Simulation summary

r²SCAN run on Pr2Mn4Co13 [R3m], no spin finished: atomic volume = 12.3 Å^3/atom
r²SCAN run on Gd7LuMo12O48 [Cm] finished: atomic volume = 17.2 Å^3/atom
r²SCAN run on Ba2Zr3S8 [C2/m] finished: bulk modulus B = 52 GPa
r2SCAN+rVV10 run on ScSbTe3 [R3m] finished: density = 5.86 g/cm^3, decomposition energy (negative if stable) = 15 meV/atom, cohesive energy per atom = 3.67 eV per atom
r2SCAN, against HSE06's band edges run on baddeleyite (ZrO2), Y(Zr) finished: donor transition level below the conduction band minimum = 4.43 eV, energy of the defect's acceptor level (E_VBM = 0) = 0.77 eV, depth ΔE of the deepest defect level from the closer of Ec and Ev = 0.77 eV
r²SCAN run on MgCuSn [F-43m], (110) surface finished: work function = 4.29 eV
r2SCAN+rVV10 run on δ-AuSn [P6_3/mmc] (remark: with most of the surface rearranged) finished: Wulff shape elongation = 1.05, degree of flatness of the equilibrium particle shape = 1, weighted surface energy of the Wulff shape = 0.869 J m⁻², ΔEf (5 nm particle) = 0.014 eV per atom, particle sphericity from the Wulff construction = 0.98
HSE06 run on SrGaTaO5 [C2/c] finished: calculated direct gap Eg^dir = 5.31 eV
r2SCANh run on Cd12Zn3SnS16 [I-43m], no spin finished: calculated E_gap = 1.59 eV
r2SCAN+rVV10 run on Li6MgGa2 [P-3m1] finished: G = 20 GPa, Young's modulus = 49 GPa
r2SCAN+rVV10 run on K3InSb2 [Ibam] finished: atomic volume = 38.9 Å^3/atom
r²SCAN run on baddeleyite-type HfO2, no spin finished: calculated direct gap Eg^dir = 4.66 eV [expt.: HfO2 (monoclinic, P21/c): smallest direct gap = 5.61 eV (powder, 300 K, diffuse reflectance)]